Calculated properties

PBEsol predicts that NaMnO2 (P-1) has a maximum spin magnetic moment on a single atom of 3.462 μ_B. Experimentally, it has an ordered moment of 2.92 μB (for Mn, neutron powder diffraction).